HgInGaO₄ [Imma, #74]; r2SCAN; volume per atom: 12.9 A^3/atom
Cs₂NbSeBr₅ [I4mm, #107]; HSE06+D3; volume per atom: 32.7 A^3/atom
Mg₂GeSiN₄ [Pmn2₁, #31]; HSE06; volume per atom: 11.1 A^3/atom
Pb₂SiSe₄ [P2₁/c, #14]; r2SCAN+rVV10; volume per atom: 28.4 A^3/atom [experiment: volume 27.97 Å³/atom (diffraction)]
Cs₁₂Pb₁₁CrBr₂₄Cl₁₂ [P1̄, #2]; r2SCAN; volume per atom: 37.1 A^3/atom
Ba2ZnS3 [Pnma]; r2SCAN; volume per atom: 26.9 A^3/atom [experiment: volume 26.74 Å³/atom (diffraction)]
arsenopyrite-type RhSb₂; r2SCAN+rVV10; volume per atom: 21.9 A^3/atom [experiment: volume 21.58 Å³/atom (diffraction)]
Bi₃Se₂Br [Cmmm, #65]; r2SCAN+rVV10; volume per atom: 29.1 A^3/atom
Y₂AgGa [Fm3̄m, #225]; r2SCAN; volume per atom: 23.4 A^3/atom
Ba₄Fe₄O₁₁ [P1, #1]; r2SCAN; volume per atom: 13.8 A^3/atom
Pb₇MgSn₂₄Te₃₂ [R3m, #160]; HSEsol; volume per atom: 31.4 A^3/atom
Sc₄Ti₃O₁₂ [P1̄, #2]; r2SCAN; volume per atom: 10.7 A^3/atom
Hf2B3 [R-3m]; r2SCAN+rVV10; volume per atom: 11.1 A^3/atom
WBe₈Ge₇As₁₆ [I4̄, #82]; r2SCAN; volume per atom: 19.9 A^3/atom
Sc₃S₂ [R3̄m, #166]; PBEsol; volume per atom: 18.9 A^3/atom
WO(SO₄)₂ [P2₁/c, #14]; r2SCAN+rVV10; volume per atom: 13.6 A^3/atom [experiment: volume 13.77 Å³/atom (153 K, diffraction)]
Ba₁₂CuRu₃O₂₈ [P1, #1]; r2SCAN; volume per atom: 15.8 A^3/atom
hexagonal InN; HSEsol; volume per atom: 15.1 A^3/atom [experiment: volume 15.39 Å³/atom (diffraction)]
PrYMg₄ [F4̄3m, #216]; r2SCAN; volume per atom: 26.8 A^3/atom
Ca₂RuO₄ [Pbca, #61]; r2SCAN; volume per atom: 12.7 A^3/atom [experiment: volume 12.69 Å³/atom (diffraction)]
Cd₂Ga₂S₅ [R3m, #160]; r2SCAN+rVV10; volume per atom: 21.7 A^3/atom
zinc-blende InAs [F4̄3m, #216]; r2SCANh; volume per atom: 28.2 A^3/atom [experiment: volume 27.79 Å³/atom (diffraction)]
Bi₂InO₆ [P321, #150]; r2SCAN+rVV10; volume per atom: 13.6 A^3/atom
LiSb₃O₄I₂ [Amm2, #38]; r2SCAN+rVV10; volume per atom: 19.0 A^3/atom
senarmontite (Sb₂O₃); r2SCAN; volume per atom: 18.0 A^3/atom [experiment: volume 17.17 Å³/atom (diffraction)]
GdPb₃ [Pm3̄m, #221]; r2SCAN; volume per atom: 28.8 A^3/atom [experiment: volume 28.13 Å³/atom (diffraction)]
LaTiGe₃ [P6₃/mmc, #194]; r2SCAN; volume per atom: 20.4 A^3/atom
La(CN₂)Cl [P2₁/m, #11]; r2SCAN+rVV10; volume per atom: 15.8 A^3/atom [experiment: volume 15.92 Å³/atom (diffraction)]
ScCrTeO₆ [P3̄1c, #163]; r2SCAN; volume per atom: 11.2 A^3/atom
Sc2HfO5 [Cmcm]; r2SCAN; volume per atom: 13.4 A^3/atom
Ag3PSe4 [Pmn21]; r2SCANh; volume per atom: 24.5 A^3/atom
GeSeS [P2₁/c, #14]; r2SCAN; volume per atom: 30.4 A^3/atom